DFT results

Within r2SCAN+rVV10, BiSb3Te3S3 in Cm is found to have a calculated band gap of 0.33 eV.

Within r2SCAN+rVV10, cubic Rh<sub>2</sub>NbIn in Fm-3m is found to have a volume of 16.1 Å³/atom.

A neutral missing nitrogen atom in orthorhombic HfTi<sub>3</sub>N<sub>2</sub> in Amm2 was studied in PBEsol, where its change of the net moment by a vacancy equals 0.00 μB.

tetragonal Ni<sub>31</sub>In in I4/mmm was studied in r2SCAN, where its density equals 9.30 g/cm³, its energy above competing phases equals 27 meV/atom, its cohesive energy equals 4.57 eV/atom and its states at Fermi level equals 1.25 per eV per atom.

Within r2SCAN, rhombohedral Fe<sub>3</sub>ZnC in R-3m is found to have a largest atomic moment of 2.42 μB, a magnetisation of 0.00 T, a size of the spin polarisation at Fermi level of 0.00 % and a lead of parallel spins over the best other order of -96 meV per magnetic atom.

In the lab, MnCr2O4 (Fd-3m) shows a band gap of 2.5 eV (single crystal, 10 K, optical conductivity onset from reflectivity). spinel manganese chromite was studied in HSE06, where its calculated band gap equals 3.82 eV.

Within r2SCAN, a (1 0 3)-oriented surface of orthorhombic Er<sub>3</sub>Sb<sub>2</sub>Se in Immm is found to have a work function of 3.29 eV.

A (1 0 1)-oriented surface of tetragonal Ca<sub>2</sub>ZnSi<sub>2</sub>O<sub>7</sub> in P-42<sub>1</sub>m was studied in r2SCAN+rVV10, where its semilocal electron affinity equals 1.93 eV and its semilocal ionisation energy equals 6.62 eV.

Within r2SCAN, CuZnZrTe3 in C2/m is found to have a magnetic moment of 0.00 μB/atom.

Within r2SCAN, a (1 1 0)-oriented surface of orthorhombic K<sub>3</sub>SbSeS<sub>3</sub> in Cmc2<sub>1</sub> is found to have a surface energy of 0.25 J/m2.

Within r2SCAN+rVV10, rhombohedral Hf<sub>3</sub>ZrC<sub>2</sub> in R-3m is found to have a shear modulus of 80 GPa and a Young's modulus of 204 GPa.

Within r2SCAN, monoclinic Cu<sub>2</sub>CdGeTe<sub>3</sub>S in Cm (temperature: 300) is found to have a lattice thermal conductivity in its best direction at 300 K by the Boltzmann equation in r2SCAN of 4.23 W/(m K), a mean lattice thermal conductivity with one isotope of each element at 300 K by the Boltzmann equation in r2SCAN of 3.88 W/(m K), a share of the heat-carrying phonons' scattering that is by four-phonon collisions at 300 K by the Boltzmann equation in r2SCAN of 13.2 %, a free path beyond which half of the heat is carried at 300 K by the Boltzmann equation in r2SCAN of 112.7 nm, a lattice thermal conductivity along a at 300 K by the Boltzmann equation in r2SCAN of 4.21 W/(m K) and a lattice thermal conductivity along b at 300 K by the Boltzmann equation in r2SCAN of 3.91 W/(m K).

A (0 0 1)-oriented surface of orthorhombic TiW<sub>3</sub>B<sub>4</sub> in Pmm2 was studied in r2SCAN, where its surface energy equals 2.95 J/m2.

monoclinic V<sub>2</sub>W<sub>5</sub>Mo<sub>5</sub> in C2/m was studied in r2SCAN, where its calculated band gap equals 0.00 eV.

CoSbS in Pbca was studied in r2SCAN+rVV10, where its formation energy equals -0.40 eV/atom.

Within r2SCAN, tetragonal Fe<sub>5</sub>Ni<sub>3</sub> in P4/mmm is found to have a density of 8.30 g/cm³, an energy above competing phases of 23 meV/atom, a cohesive energy of 4.72 eV/atom and a states at Fermi level of 0.64 per eV per atom.

Within r2SCAN, orthorhombic PaMnSi<sub>2</sub> in Pnma is found to have a volume of 16.9 Å³/atom.

The (10-13) face of Zn2Pd3Er in P6_3/mmc was studied in r2SCAN, where its surface energy equals 1.39 J/m2.

A (1 0 0)-oriented surface of tetragonal La<sub>2</sub>Sc<sub>2</sub>O in P4/mmm was studied in r2SCAN+rVV10, where its surface energy equals 0.86 J/m2.

triclinic Sr<sub>7</sub>Pa<sub>4</sub>WF<sub>44</sub> in P1 was studied in r2SCAN, where its volume equals 15.8 Å³/atom.

Within r2SCAN, tetragonal AgCuZnSiTe<sub>4</sub> in I-4 (elements: metals) is found to have an energy of the cheapest swap of two unlike atoms of 0.16 eV.

A (1 0 0)-oriented surface of monoclinic Li<sub>3</sub>CrV<sub>2</sub>O<sub>6</sub> in C2/m was studied in r2SCAN+U+rVV10, where its adsorption energy of H on an anion equals 0.50 eV.

Within HSE06, hexagonal La<sub>3</sub>AgGeS<sub>7</sub> in P6<sub>3</sub> is found to have a volume of 23.2 Å³/atom.

NiIn24Si11S36 in P1 was studied in r2SCAN+rVV10 (remark: the magnetic order is undecided), where its largest atomic moment equals 1.28 μB, its magnetisation equals 0.01 T and its lead of parallel spins over the best other order equals -1 meV per magnetic atom.

Within r2SCAN, a neutral missing oxygen atom in tetragonal Hf<sub>7</sub>ZrO<sub>16</sub> in I-4m2 (O-rich chemical potentials) is found to have a formation energy of 6.36 eV.

trigonal Ti<sub>5</sub>Mn<sub>7</sub> in P-3m1 was studied in r2SCAN, where its formation energy equals -0.10 eV/atom.

antiperovskite Nd<sub>3</sub>AlC was studied in r2SCAN (remark: 4f levels left out), where its calculated band gap equals 0.00 eV.

Within r2SCAN, wolframite-type scandium tantalate is found to have a formation energy of -3.48 eV/atom.

geikielite (MgTiO3) in R-3 was studied in HSE06 with spin-orbit coupling where it matters, over all directions, where its electron effective mass equals 4.27 m_e.

orthorhombic TaIr in Pmma was studied in r2SCAN, where its magnetic moment equals 0.00 μB/atom.

A (0 0 1)-oriented surface of orthorhombic Sr<sub>2</sub>IrO<sub>5</sub> in Pnma was studied in r2SCAN, where its ionization potential equals 3.71 eV.

monoclinic Ce<sub>2</sub>Ni<sub>3</sub>Ru<sub>3</sub>B<sub>4</sub> in P2/m was studied in r2SCAN, where its density equals 9.12 g/cm³, its energy above competing phases equals 7 meV/atom, its cohesive energy equals 6.01 eV/atom and its states at Fermi level equals 0.45 per eV per atom.